DFT results

Crystal  Space group  Case  Method  Remark  Result  experiment
tetragonal F4Fr2Pd  P4/mmm  Cu incorporated on the Pd sublattice (Cu_Pd), sublattice concentration 1/4  BEEF-vdW  -  M_tot per cell 0.999 Bohr magnetons; largest on-site spin moment 0.649 Bohr magnetons  -
(11-20) rhombohedral BaISbSr surface  R3m  slab thickness = 9.8 Å  r2SCAN  -  EA 2.17 eV  -
trigonal Pt5S3Se5Te2  P3m1  -  optPBE-vdW  -  average DOS within approximately ±0.4 eV of the Fermi level 0.282 states/eV per atom  -
orthorhombic strontium orthostannate (Sr2SnO4)  Cmce  -  HISS  -  calculated band gap Eg 5.66 eV  optical gap = 4.6 eV (roughly, at an unstated temperature, by optical absorption)
monoclinic Ge7Y4  P2_1  neutral missing Ge atom (v_Ge) (site 3 of 4), 44-atom simulation cell  optB88-vdW  -  calculated energy separation between the highest filled and lowest empty states 0.000 eV  -
Sc2CuGa2  C2/m  (010) surface, 8.2 Å film  HISS  -  calculated band gap Eg 0.00 eV  -
trigonal AuIn2NiPd  P3m1  neutral Au-on-Ni antisite defect (Au_Ni) (next to 1 Au, 7 In and 3 Ni), 30-atom cell, chemical potentials of the pure elements  HSE06  doubtful: it includes the strain energy of another functional's geometry  formation energy -0.16 eV  -
Nb2CoAl3  -  (10-10) film, about 13 Å thick (on the ordered crystal's own axes), with Ti for the outermost Al  HSE06  -  calculated band gap Eg 0.00 eV  -
tetragonal aluminum sulfide (Al2S3)  I4_1md  neutral Al-on-S antisite defect (Al_S) (2-fold site), 40-atom simulation cell  r²SCAN+D3(BJ)-ATM  -  M_tot per cell 1 Bohr magnetons; largest on-site spin moment 0.284 Bohr magnetons  -
rhombohedral Cd2Li2PSb  R3m  neutral Cd self-interstitial (Cd_i), 24-atom simulation cell  WC  -  calculated energy separation between the highest filled and lowest empty states 0.000 eV  -
(11-20) rhombohedral AlSr surface  R-3m  slab thickness = 6.7 Å  PBEsol  -  surface energy per unit area 0.71 J/m2  -
La6Sn3N2  I4/mmm  -  SCAN  doubtful: it includes the strain energy of another functional's geometry  formation enthalpy -1.17 eV atom⁻¹  -
(11-20) trigonal Cl6KLiMn surface  P312  slab thickness = 9.3 Å  HSE06  doubtful: the cell's symmetry or starting geometry may have kept it from a lower structure  IP 7.65 eV  -
(110) tetragonal AlAu surface  P4/nmm  slab thickness = 10.0 Å  rMS-RPBEl  -  WF 4.42 eV  -
orthorhombic GaHf2Zn2  Cmmm  -  r²SCAN+SOC  -  average DOS within approximately ±0.2 eV of the Fermi level 0.410 states/eV per atom  -
Ca5PdAu4  P4/mmm  -  PBEsol  -  elastic stiffness constant C44 30.20 GPa; ν_VRH 0.316; longitudinal sound velocity vl (polycrystalline) 3.361 km/s; polycrystalline shear wave velocity 1.745 km/s; Debye temperature from elastic constants 206.5 K  -
Ni3Sb  I4/mmm  neutral Ni vacancy (site 2 of 3), 32-atom cell  r²SCAN+SOC  -  average DOS within approximately ±0.4 eV of the Fermi level 0.754 states/eV per atom  -
(10-10) trigonal Cu5Ni surface  P-3m1  slab thickness = 4.3 Å  r²SCAN+rVV10  -  net magnetization 0.10 μ_B/atom  -
monoclinic AgCaS3Y  C2/m  Se incorporated on the S sublattice (Se_S) (next to 4 Ag and 2 Y), sublattice concentration 1/18  PET-OMat-S+D3(BJ) (machine-learned potential)  doubtful: this method may have relaxed the cell to another structure than the given one  substitution energy 0.41 eV  -
Ga2Al  P4/mmm  neutral Al interstitial, 54-atom cell, Ga-rich  LDA  doubtful: it includes the strain energy of another functional's geometry  formation energy 0.14 eV  -
rhombohedral Si2Ta3V3  R32  -  PBEsol  -  average volume per atom 14.5 Å³/atom  -
SSeSn  -  Sb incorporated on the S sublattice (Sb_S) in a sheet, sublattice concentration 1/12  r2SCAN  doubtful  EA 5.71 eV  -
MgZnHfO4  Imma  neutral Zn-on-Hf antisite, 28-atom cell, from the pure elements  r2SCAN  doubtful  formation energy 9.87 eV  -
monoclinic Al4CuEu2Pt  Pm  -  HSE06  -  calculated band gap Eg 0.00 eV  -
InAl2N2P  Cm  neutral P vacancy (next to 4 Al), 36-atom cell, from the pure elements  mBEEF  doubtful: it includes the strain energy of another functional's geometry  formation energy 3.48 eV  -
Co3GaMg2  -  (10-10)-oriented slab, thickness: approx. 8 Å, indexing: ordered cell, substitution: Ru for outermost Co  PBEsol  -  WF 3.95 eV  -
tetragonal As5Cu6Sr2  I4/mmm  neutral Sr self-interstitial (Sr_i), 26-atom cell, chemical potentials of the pure elements  PBEsol  -  formation energy 1.77 eV  -
LiSc2RuO6  P21/c  neutral Ru vacancy, 40-atom cell, from the pure elements  HSE06  not the ground state; doubtful: it includes the strain energy of another functional's geometry  formation energy 11.11 eV  -
cubic MnNbRuTi  F-43m  -  OFR2  doubtful: it includes the strain energy of another functional's geometry  formation enthalpy -0.41 eV atom⁻¹  -
monoclinic Cd2HgMg3S6  Cm  neutral missing Mg atom (v_Mg) (site 2 of 3), 36-atom cell, chemical potentials of the pure elements  LDA  doubtful: it includes the strain energy of another functional's geometry  formation energy 5.84 eV  -
orthorhombic Co2FeMn3Pt4  Amm2  -  PBEsol  not the ground state  average volume per atom 13.3 Å³/atom  -
(001) orthorhombic CrLaS3 surface  Pnma  slab thickness = 19.4 Å  r²SCAN+rVV10  -  IP 4.76 eV  -